SiGe7 [P3m1]
functional: DFT-HSE06
calculated band-gap energy: 0.54 eV

ordered Al$_{0.75}$In$_{0.25}$N [Amm2], ordered, space group Imm2
functional: DFT-HSE06
calculated band-gap energy: 3.17 eV

W$_2$MoS$_4$Se$_2$, 2D slab, both in-plane lattice constants changed by -3%
functional: DFT-PBEsol
calculated band-gap energy: 1.65 eV

zincblende MgSe [F$\bar{4}$3m]
functional: PBE+SOC
calculated band-gap energy: 2.41 eV
measured: band gap 4.05 eV (zinc blende, 300 K)

Ni8PI [P-4], on the lattice of Pd8PI
functional: DFT-PBE
calculated band-gap energy: 0.00 eV

CrGaS$_2$Br$_2$, 2D slab
functional: RPBE
calculated band-gap energy: 0.46 eV

Cs$_2$PbGeI$_6$ [Fm$\bar{3}$m], (001) plane strained biaxially by +3%
functional: HSE06@PBE
calculated band-gap energy: 1.28 eV

InGa$_2$N$_3$ [Cm]
functional: PBE+D3
calculated band-gap energy: 0.73 eV

Ge5Si9 [Cm], +3.6% shear strain between [001] and [010]
functional: HSE06@PBE
remark: doubtful: the k-points may have missed a band edge, or a crossing of bands
calculated band-gap energy: 0.94 eV

SiGe [Pmma], -3% biaxial strain in the (100) plane
functional: DFT-PBEsol
calculated band-gap energy: 0.00 eV
measured: Si0.5Ge0.5 (alloy, amorphous): optical gap 1.45 eV (film, hydrogenated a-Si,Ge:H, about 50 at.% Ge, glow discharge, Tauc plot)

Co$_2$Ni$_2$Si$_7$Ge [Fmm2]
functional: DFT-r2SCAN
calculated band-gap energy: 0.00 eV

alpha-MgCl$_2$, (0001) plane strained biaxially by -1.2%
functional: GW (G₀W₀@PBE)
calculated band-gap energy: 8.31 eV
measured: unstrained MgCl2 (R-3m): band gap 7.5 eV (estimated from Cl K X-ray emission and absorption spectra)

tetragonal PbTiO$_3$ [P4mm]
functional: PBEsol+U
calculated band-gap energy: 2.11 eV

KYF$_4$ [R$\bar{3}$m], ε_[11$\bar{2}$0] = -1.2%, uniaxial
functional: DFT-PBE
calculated band-gap energy: 7.45 eV

ordered Zr$_{0.25}$Ti$_{0.75}$O$_2$ [C222]
functional: HSEsol
calculated band-gap energy: 3.68 eV

CdSn$_2$ZnO$_4$ [Pmm2], at 3 GPa
functional: PBE+D3(BJ)
calculated band-gap energy: 0.00 eV

ordered Hf$_{0.25}$Zr$_{0.75}$O$_2$ [Amm2], -3% (001) biaxial strain, out-of-plane dimension fixed
functional: DFT-PBEsol
calculated band-gap energy: 4.21 eV

Sc$_6$FeSb$_2$ [P$\bar{6}$2m], (0001) plane strained biaxially by -2%
functional: DFT-PBEsol
calculated band-gap energy: 0.00 eV

Sr2BiTaO6 [R-3]
functional: vdW-DF-cx
calculated band-gap energy: 2.40 eV

Ga2Al2GeO8 [C2/m], +0.5% uniaxial strain along [010]
functional: HSE06@PBE
calculated band-gap energy: 4.84 eV

CoF$_2$ [P4$_2$/mnm]
functional: r2SCANh
calculated band-gap energy: 3.69 eV

MnB$_2$ [P6/mmm]
functional: DFT-r2SCAN
calculated band-gap energy: 0.00 eV
measured: band gap 0 eV (a metal, no gap)

Zn$_4$GeSiO$_8$ [P3m1]
functional: HSE06@PBE
calculated band-gap energy: 3.84 eV

ordered GaTe$_{0.5}$Se$_{0.5}$ [P6$_3$mc], (0001) plane strained biaxially by -3%
functional: PBE0@PBE
calculated band-gap energy: 1.88 eV
measured: GaTe0.5Se0.5 (alloy, monoclinic, C2/m): band gap 1.8 eV (nanostructure, photoluminescence)

BeCo$_2$O$_3$ [Imm2]
functional: DFT-PBE
remark: doubtful
calculated band-gap energy: 0.34 eV

Au$_2$SiP$_2$ [Cmcm]
functional: DFT (LDA)
calculated band-gap energy: 0.00 eV

Fe2Co [I4/mmm]
functional: DFT-PBEsol
remark: not the ground state
calculated band-gap energy: 0.00 eV

NaNbO$_3$ [R3m]
functional: DFT-PBE
calculated band-gap energy: 2.36 eV
measured: NaNbO3 (Pbcm): band gap 3.4 eV (approximate typical value)

MoB$_4$ [Immm], (001) plane strained biaxially by +1%
functional: DFT-r2SCAN
calculated band-gap energy: 0.00 eV

ordered MoS$_{0.5}$Se$_{1.5}$ [P$\bar{3}$m1], ordered P$\bar{3}$m1 structure with 5% unlike-atom pairs
functional: DFT-r2SCAN
calculated band-gap energy: 0.52 eV

LiYZr$_2$O$_6$ [Amm2]
functional: PBE0@PBE
calculated band-gap energy: 5.74 eV

GaSBr [Pmmn], in the unit cell of CrSBr
functional: rev-vdW-DF2
calculated band-gap energy: 1.02 eV